First-principles data

Q: What does HSE give for TiRuTe (F-43m) (on the lattice of TiFeTe)?
A: The calculated bandgap is 1.71 eV.

Task: estimate the LDA result for YSc2In2N5 (R3m) (+0.8% (0001) biaxial strain).
Answer: out-of-plane strain ε_⊥ for the (0001) orientation -0.453 %

Task: estimate the LDA result for Y2GaAlN4 (Imma) (Imma atomic arrangement with 62% mixed pairs).
Answer: E_f -1.34 eV per atom

Task: estimate the GGA-PBE result for Ta2Nb2CuAgAl10 (I4/mmm) ((001) biaxial strain, ε_∥ = +3%, ε_⊥ = 0).
Answer: average distance from each atom to its closest neighbor 2.806 Å, smallest first-neighbour distance of niobium 2.823 Å and maximum distance from Nb to its first-shell neighbors 3.014 Å

Q: What does LDA give for ZnSiO3 (R32)?
A: The electron effective mass m* is 0.33 m_0.

Q: What does GGA-PBE give for zincblende BN (at 4.5 GPa)?
A: The average electronic part of the relative permittivity is 4.603.
In experiments on BN (F-43m) at ambient pressure, the electronic permittivity is 4.46.

Task: estimate the PBE+U result for tetragonal PbTiO3 (+1.6% (110) biaxial strain) (remark: doubtful).
Answer: electron effective mass m* 0.95 m_0

Task: estimate the r²SCAN result for h-WO3 (P6/mmm).
Answer: cell volume per atom 14.9 Å³ per atom
Experiment gives WO3 (P6/mmm) a volume of 14.99 Å³/atom (diffraction).

Q: What does GGA-PBEsol give for CoNi2Si6 (P-3m1)?
A: The cell volume per atom is 12.7 Å³ per atom.

Q: What does GGA-PBEsol give for Li2BaTa2O7 (I4/mmm)?
A: The electron effective mass m* is 0.42 m_0.

Q: What does SCAN give for wurtzite InP (P63mc)?
A: The G_VRH is 35.13 GPa, the isotropic Young's modulus in the Voigt–Reuss–Hill (VRH) scheme is 90.20 GPa, the C11 is 120.0 GPa, the C12 is 49.66 GPa and the C13 is 36.69 GPa.
Experiment gives InP (F-43m) a shear modulus of 34 GPa and a Young's modulus of 89 GPa.

Task: estimate the GGA-PBE result for Zn3Si2GeN6 (P31m) (-0.8% [11-20] uniaxial strain).
Answer: unit-cell edge length a 5.405 Å, cell parameter along the c axis 5.302 Å, mass per unit volume 5.092 g/cm^3, average distance from each atom to its closest neighbor 1.810 Å, smallest first-neighbour distance of germanium 1.783 Å and maximum distance from Ge to its first-shell neighbors 1.783 Å

Task: estimate the GGA-PBE result for ZrTa2Ge2Si4 (C2).
Answer: E_f -0.44 eV per atom

Task: estimate the GGA-PBE result for MgSc2SiO6 (P-6m2).
Answer: lowest zone-center optical phonon frequency (negative if imaginary) -36.36 cm-1, average electronic part of the relative permittivity 4.308, polarization-averaged long-wavelength refractive index 2.076 and double refraction (n_e − n_o) -0.007

Task: estimate the GGA-PBEsol result for TiCuRu2 (R3m).
Answer: cell volume per atom 13.6 Å³ per atom

Q: What does PBE+D3(BJ) give for TaSSe (P-6m2)?
A: The cell volume per atom is 20.1 Å³ per atom.

Task: estimate the GGA-PBEsol result for filled skutterudite LaOs4P12 (Im-3).
Answer: calculated bandgap 0.00 eV
Experimentally, it has a band gap of 0 eV (a metal, no gap).

Q: What does GGA-PBE give for HfZrSiGeO8 (I-4m2) (-1.5% [110] uniaxial strain)?
A: The energy relative to the unstrained structure is 1.244 meV atom⁻¹ and the uniaxial stress (tension positive) is -2.148 GPa.

Q: What does GGA-PBEsol give for B2 NiMn (Pm-3m) (at 8 GPa)?
A: The net spin moment is 2.13 μB/atom.

Task: estimate the MS2 result for LuTaO4 (P-4m2).
Answer: directional harmonic mean hole mass ⟨1/m_h*⟩⁻¹ 1.460 m_0

Task: estimate the PBE+D3(BJ) result for TiSSe (P21/m).
Answer: mass per unit volume 4.552 g/cm^3, average distance from each atom to its closest neighbor 2.448 Å, unit-cell edge length a 5.721 Å, unit cell dimension b 3.421 Å, cell parameter along the c axis 5.924 Å and ∠(a, c) of the conventional cell 90.70 deg

Q: What does PET-OMAD-S (machine-learned potential) give for LaNbO4 (I41/a) (-1% (001) biaxial strain)?
A: The cell volume per atom is 14.1 Å³ per atom.
When unstrained LaNbO4 (C2/c) is measured, the volume is 13.85 Å³/atom (diffraction).

Q: What does GGA-PBEsol give for ZrTi2N3 (P-3m1) (+3% (0001) biaxial strain)?
A: The cell volume per atom is 10.5 Å³ per atom.

Q: What does PBE+D3(BJ) give for WSSe (P-6m2)?
A: The calculated bandgap is 0.83 eV.
When WSSe (P3m1) is measured, the optical gap is 1.9 eV (film, 1 layer, 0 K, photoluminescence).